DFT (PBEsol) run on Zr₂AuZn in Pmmm finished: volume = 18 Å³ per atom
r2SCAN+SOC run on RhIr₃ in Cmmm finished: volume = 14 Å³ per atom
r2SCAN+D3(BJ) run on BaAu2BAs in I4mm finished: volume = 23 Å³ per atom
DFT-LDA run on SrOBr in C2/m, at a pressure of 6 GPa finished: volume = 19 Å³ per atom
Stillinger-Weber (force field) run on Zn₂STe in R3m, +1% (101̄0) biaxial strain finished: volume = 25 Å³ per atom
r2SCAN+D3(BJ)-ATM run on LiAg₄F₅ in I4/m finished: volume = 12 Å³ per atom
DFT (PBEsol) run on CaHfSb₂ in R3m finished: volume = 27 Å³ per atom
r2SCAN meta-GGA run on Sr₃FeO in Pm3̄m finished: volume = 27 Å³ per atom
SevenNet-l3i5 (machine-learned potential) run on W3Ag in Pm-3m finished: volume = 17 Å³ per atom
r2SCAN meta-GGA run on InAl3P2Sb2 in P-4m2 finished: volume = 26 Å³ per atom
PET-OMAD-S (machine-learned potential) run on MgCdZnSe3 in R3m finished: volume = 26 Å³ per atom
DFT (PBEsol) run on CsLiPdF₆ in P312 finished: volume = 17 Å³ per atom
PET-OMat-S (machine-learned potential) run on In7Sn2 in P-31m, -0.8% biaxial strain in the (11-20) plane finished: volume = 28 Å³ per atom
r2SCAN meta-GGA run on MgCdSi2P4 in I-4 finished: volume = 21 Å³ per atom
DFT-LDA run on Cu₂CrS₄ in P4̄2m, -2% (001) biaxial strain finished: volume = 18 Å³ per atom
DFT (PBEsol) run on TaPd₆In in P4/mmm finished: volume = 15 Å³ per atom
DFT-LDA run on RbGaGeBr2Cl4 in C2 finished: volume = 29 Å³ per atom
SevenNet-l3i5 (machine-learned potential) run on CrNi4 in I4/m finished: volume = 11 Å³ per atom
HSE06 hybrid DFT run on ScKS2 in R-3m finished: volume = 23 Å³ per atom; vs experimental value: volume = 22.76 Å³/atom (292 K, diffraction)
PET-OMat-S (machine-learned potential) run on ScZrRuCo in P4mm finished: volume = 16 Å³ per atom
optB88-vdW run on HfRh₂Al in Fm3̄m finished: volume = 16 Å³ per atom
PET-OMat-S (machine-learned potential) run on Cd₆HgS₆Se in R3m finished: volume = 27 Å³ per atom
DFT-LDA run on Sn₅PbTe₆ in P3̄1m finished: volume = 31 Å³ per atom
HSE06 hybrid DFT run on Ba₂SnGeO₆ in P2₁ finished: volume = 18 Å³ per atom